Simulation summary

| Crystal | Symmetry | System | measured | Functional | Remark | Result |
|---|---|---|---|---|---|---|
| FeCr2S4 | Fd-3m | +1.2% uniaxial strain along [110] | unstrained FeCr2S4 (Fd-3m): volume = 17.83 Å³/atom (diffraction) | DFT-PBEsol | - | cell volume per atom 16.4 Å³ per atom |
| AgTaO3 | No. 167 | - | - | r2SCAN+rVV10 | - | calculated minimum direct energy gap 2.292 eV |
| ordered MoS0.5Se1.5 | - | freestanding sheet | - | DFT (r2SCAN) | doubtful | electron affinity χ 4.28 eV |
| CsCl-type IrAl | - | at 2 GPa | - | DFT (r2SCAN) | doubtful | DOS near EF (about ±0.2 eV) 0.202 states/eV per atom |
| Tl2SnCl6 | No. 225 | - | volume = 27.53 Å³/atom (diffraction) | DFT (r2SCAN) | - | cell volume per atom 28.0 Å³ per atom |
| CoNiIn | No. 156 | +3% biaxial strain in the (0001) plane | - | DFT (LDA) | - | calculated band gap 0.00 eV |
| Hf3Nb2O10 | No. 139 | +2.4% biaxial strain in the (001) plane, other dimensions held | - | DFT (r2SCAN) | - | ⟨dNN⟩ 2.200 Å; shortest O nearest-neighbour distance 2.193 Å; longest O bond length in the first coordination shell 2.572 Å |
| Cu2BiBr | No. 187 | - | - | DFT-PBE | - | D(EF) 0.306 states/eV per atom; average Fermi velocity 5.667 10⁵ m/s |
| SiC | P3m1 | - | SiC (4H, P63mc): band gap = 3.2 eV (scanning tunnelling spectroscopy) | PBE+D3(BJ) | - | calculated band gap 1.74 eV |
| Mg3Si | No. 176 | - | - | SCAN | doubtful: it includes the strain energy of another functional's geometry | formation energy per atom 0.01 eV atom⁻¹ |
| Sn2ZrS6 | - | freestanding sheet | - | hybrid DFT (HSE06) | - | IP 7.54 eV |
| Ba3CoIrO6 | No. 15 | - | - | PBE+U | - | maximum local spin moment 2.650 Bohr magnetons |
| TiO2 | No. 137 | - | TiO2 (phase not stated): density = 4170 kg/m³ (rhombic form) | DFT-PBEsol | - | lattice constant a 3.366 Å; unit-cell parameter c 5.120 Å; density 4.572 g/cm^3; ⟨dNN⟩ 1.891 Å; shortest interatomic distance involving Ti 1.891 Å |
| ordered Zr0.5Ti0.5S2 | No. 65 | - | - | HSE03 | doubtful: the step to a band edge, which was taken from another method's bands, may not hold here | calculated minimum direct energy gap 0.518 eV |
| Ni3PSn2Cl | No. 160 | +2% uniaxial strain along [11-20], other dimensions held | - | PET-OMat-S (machine-learned potential) | - | E(ε) − E(0) 2.025 meV per atom; σ_uniaxial (tensile > 0) 1.839 GPa |
| Na2CuF4 | No. 14 | -1.5% biaxial strain in the (100) plane | - | DFT-PBEsol | doubtful | electron effective mass m* 4.13 m_e |
| Fe2CoPt3Ni2 | No. 25 | - | - | DFT-PBE | - | DOS near EF (about ±0.2 eV) 0.661 states/eV per atom; spin polarisation in the vicinity of the Fermi level -49.54 %; maximum local spin moment 3.057 Bohr magnetons |
| CuZnO2 | No. 216 | - | - | DFT (r2SCAN) | doubtful: it includes the strain energy of another functional's geometry | E − E(P-4m2 ordering) -1.581 meV per atom |
| SnReS3Se | No. 156 | at 1 GPa | - | rVV10 | - | D(EF) 0.402 states/eV per atom; spin polarisation in the vicinity of the Fermi level 77.28 %; maximum local spin moment 0.826 Bohr magnetons |
| ordered WGe0.5Si1.5 | No. 65 | -1% uniaxial strain along [100] | - | DFT-PBEsol | - | DOS near EF (about ±0.4 eV) 0.165 states/eV per atom; E(ε) − E(0) 1.549 meV per atom; σ_uniaxial (tensile > 0) -3.741 GPa |
| TaSi4Ge5 | No. 119 | - | - | DFT-PBE | - | DOS near EF (about ±0.2 eV) 0.435 states/eV per atom |
| ordered MnZr0.5Ti0.5O3 | No. 146 | +0.75% biaxial strain in the (0001) plane | - | revPBE | - | maximum local spin moment 4.223 Bohr magnetons |
| CsRbAgBiCl6 | F-43m | - | - | DFT (r2SCAN) | - | electron effective mass m* 0.38 m_e |
| Ga3Al | I4/mmm | - | - | AM05 | - | cell volume per atom 17.1 Å³ per atom |